Calculations on W2RuAg (space group Cmmm) with rSCAN yield a cell volume per atom of 15.2 Å³ per atom.

With GGA-PBEsol, we obtain for Ba2Al3InO8 (space group P3) a cell volume per atom of 15.7 Å³ per atom.

With GGA-PBEsol, we obtain for ZnHg2Cu3 (space group P-3m1) a cell volume per atom of 14.7 Å³ per atom.

Calculations on Li2TlSbO4 (space group I-42m) with MACE-MPA-0 (machine-learned potential) yield a cell volume per atom of 15.1 Å³ per atom.

With GGA-PBEsol, we obtain for RbZnAuS2 (space group Cmme) a cell volume per atom of 24.4 Å³ per atom.

With HSEsol, we obtain for Mg4ZnCd3Ga4 (space group P-43m) a cell volume per atom of 21.1 Å³ per atom.

Calculations on Y3LuZn2In2 (space group P-4m2) with PET-OMat-S (machine-learned potential) yield a cell volume per atom of 24.5 Å³ per atom.

With HISS, we obtain for Y3C2 (space group C2/m) a cell volume per atom of 21.5 Å³ per atom.

Calculations on Ca3AlO (space group Pm-3m) with GGA-PBEsol yield a cell volume per atom of 21.9 Å³ per atom.

Calculations on Pd3Ge2 (space group P-3m1) with optB88-vdW yield a cell volume per atom of 17.0 Å³ per atom.

With r2SCAN meta-GGA, we obtain for Ti2MnIr2CuGa2 (space group P-4m2) a cell volume per atom of 13.6 Å³ per atom.

With DFT-LDA, we obtain for Sn2S3 (space group C2/m) a cell volume per atom of 21.6 Å³ per atom. In experiments on Sn2S3 (Pnma), the volume is 23.28 Å³/atom (diffraction).

With PET-OMAD-S (machine-learned potential), we obtain for K2HgGeSe4 (space group I-42m) a cell volume per atom of 26.9 Å³ per atom.

Calculations on TiPdGe (space group F-43m) (-1.5% biaxial strain in the (110) plane) with PET-OMat-S (machine-learned potential) yield a cell volume per atom of 17.3 Å³ per atom. As measured, unstrained TiPdGe (P-62m) has a volume of 15.52 Å³/atom (293 K, diffraction).

Calculations on CoAl3 (space group P4/mmm) with AM05 yield a cell volume per atom of 13.8 Å³ per atom.

Calculations on Pr2Ag2ZnHgGa4 (space group C222) with GGA-PBEsol yield a cell volume per atom of 19.9 Å³ per atom.

Calculations on Nb2WTiC4 (space group P3m1) with r²SCAN+SOC yield a cell volume per atom of 11.1 Å³ per atom.

Calculations on SrBi2O6 (space group P-31m) (+4.5% biaxial strain in the (10-10) plane) with HSE06 hybrid DFT yield a cell volume per atom of 16.9 Å³ per atom. In experiments on unstrained SrBi2O6 (P-31m), the volume is 15.77 Å³/atom (diffraction).

With AM05, we obtain for MgIn3 (space group I4/mmm) a cell volume per atom of 24.2 Å³ per atom.

With HSE06 hybrid DFT, we obtain for orthorhombic NiGe (space group Pnma) a cell volume per atom of 13.2 Å³ per atom. Experiment gives NiGe (Pnma) a volume of 13.40 Å³/atom (diffraction).

With HSE06 hybrid DFT, we obtain for YSAt (space group P2_1/m) a cell volume per atom of 38.8 Å³ per atom.

Calculations on BaLa2Se3 (space group P-3m1) with OFR2 yield a cell volume per atom of 29.6 Å³ per atom.

With r²SCAN+SOC, we obtain for IrNiCu (space group I4mm) (under 10 GPa) a cell volume per atom of 11.7 Å³ per atom.

With PET-OMat-S (machine-learned potential), we obtain for YPt2Al (space group P6_3/mmc) a cell volume per atom of 18.9 Å³ per atom.

With PET-OMAD-S (machine-learned potential), we obtain for In2Sc3N5 (space group C2/m) a cell volume per atom of 11.7 Å³ per atom.

Calculations on HgHfN2 (space group R-3m) with r2SCAN meta-GGA yield a cell volume per atom of 15.0 Å³ per atom.

Calculations on layered LiMoO2 (space group R-3m) with DFT-LDA yield a cell volume per atom of 8.6 Å³ per atom.

With r2SCAN meta-GGA, we obtain for Mg2AgAlS4 (space group I-42m) a cell volume per atom of 21.9 Å³ per atom.

With AM05, we obtain for ZrTi2Ga4 (space group I4/mmm) a cell volume per atom of 16.2 Å³ per atom.

With TM, we obtain for MgFeO4 (space group Pnc2) a cell volume per atom of 9.9 Å³ per atom.

Calculations on Sc3Pt2Al (space group Immm) (-3% (001) biaxial strain) with HSE06 hybrid DFT yield a cell volume per atom of 18.3 Å³ per atom.

Calculations on Ba2InPO6 (space group Fm-3m) with r2SCAN meta-GGA yield a cell volume per atom of 12.4 Å³ per atom.